Calculated properties

When tetragonal CrFeTlF6 in I-4m2, No. 119 is calculated with r2SCAN+U, the formation energy from the elements is -2.62 eV per atom.

We ran r2SCAN+rVV10 on trigonal Ir2BaAs2 in P3221, No. 154 and found that its G is 40 GPa and its Young's modulus is 109 GPa.

When monoclinic PaYBr8 in Cm, No. 8 is calculated with r2SCAN+rVV10, the magnetization M is 0.00 μB/atom.

We ran r2SCAN+U on α-PbO2-type titanium dioxide (no spin) and found that its formation energy from the elements is -3.30 eV per atom. Experiment gives TiO2 (phase not stated) a formation enthalpy of -944.7 kJ/mol (298 K).

We ran DFT (r2SCAN) on hexagonal Ta4ScN5 in P63/mmc, No. 194 and found that its magnetization M is 0.00 μB/atom.

When defect chalcopyrite cadmium thiogallate in I-4, No. 82 is calculated with hybrid DFT (HSE06), the computed Eg (direct) is 3.30 eV. When CdGa2S4 (I-4) is measured, the smallest direct gap is 3.44 eV (optical absorption).

We ran DFT-PBE on cubic SrI2 (strontium iodide) in Fm-3m, No. 225 and found that its cell volume per atom is 43.7 A^3/atom. In the lab, SrI2 (Pbca) shows a volume of 41.18 Å³/atom (diffraction).

We ran r2SCAN+U+rVV10 on tetragonal Mo2Rb3NBr6 in I4/mmm, No. 139 and found that its formation energy from the elements is -1.18 eV per atom.

We ran DFT (r2SCAN) on Ni5CuGaGe in Pmm2 and found that its crystal density is 9.27 g/cm³, its energy relative to the most stable decomposition products is 28 meV atom⁻¹, its cohesive energy Ec is 4.46 eV per atom and its total DOS at the Fermi energy is 0.50 per eV per atom.

We ran HSEsol on cubic Mg3LiNaTe4 in P-43m, No. 215 and found that its magnetization M is 0.00 μB/atom.

We ran DFT-PBE on orthorhombic Sn4SrCs2 in Cmcm, No. 63 and found that its cell volume per atom is 50.4 A^3/atom.

When tetragonal SnTi2O6 in P42/mnm, No. 136 is calculated with DFT (r2SCAN), the magnetization M is 0.00 μB/atom.